When 1T-titanium disulphide is calculated with r2SCAN+D4, the volume is 19.5 Å³ per atom. Experiment gives it a volume of 18.96 Å³/atom (diffraction). When KMoO(PO4)Cl (space group P4/nmm) is calculated with r2SCAN+U, the volume is 17.0 Å³ per atom. We ran r2SCAN+rVV10 on bismuth sesquioxide (space group Pnma, orthorhombic) and found that its volume is 17.4 Å³ per atom. In the lab, Bi2O3 (P-421c) shows a volume of 16.91 Å³/atom (diffraction). When Zn3Tl2S4 (space group Ibam, orthorhombic) is calculated with r2SCAN, the volume is 23.0 Å³ per atom. When GeAs (space group P-3m1) is calculated with r2SCAN, the volume is 22.4 Å³ per atom. We ran r2SCAN on GaCd2Cu3 (space group P63/mmc, hexagonal) and found that its volume is 14.8 Å³ per atom. When Nb4La11TlO28 (space group Pm, monoclinic) is calculated with HSE06, the volume is 15.0 Å³ per atom. We ran r2SCAN on SnGaCo4Mg3Ge3 (space group P4/nmm, tetragonal) and found that its volume is 15.8 Å³ per atom. When ZnNi2Co2 (space group I4/mmm, tetragonal) is calculated with r2SCAN, the volume is 11.1 Å³ per atom. We ran r2SCAN+rVV10 on Bi15Te22 (space group Cm, monoclinic) (nonmagnetic calculation) and found that its volume is 41.8 Å³ per atom. When TaAg3Te4 (space group P-43m, cubic) is calculated with SCAN, the volume is 32.0 Å³ per atom. We ran r2SCAN+rVV10 on Li4P2Se6 (space group C2/m) and found that its volume is 21.2 Å³ per atom. We ran r2SCAN on PaCu2RbS4 (space group Cmcm, orthorhombic) and found that its volume is 24.5 Å³ per atom. We ran r2SCAN+U on WTeO6 (space group P21/c, monoclinic) and found that its volume is 12.1 Å³ per atom. We ran r2SCAN on NbAg2 (space group Cmme) and found that its volume is 17.5 Å³ per atom. When Ir2NdSi2 (space group P4/nmm, tetragonal) is calculated with r2SCAN, the volume is 17.2 Å³ per atom.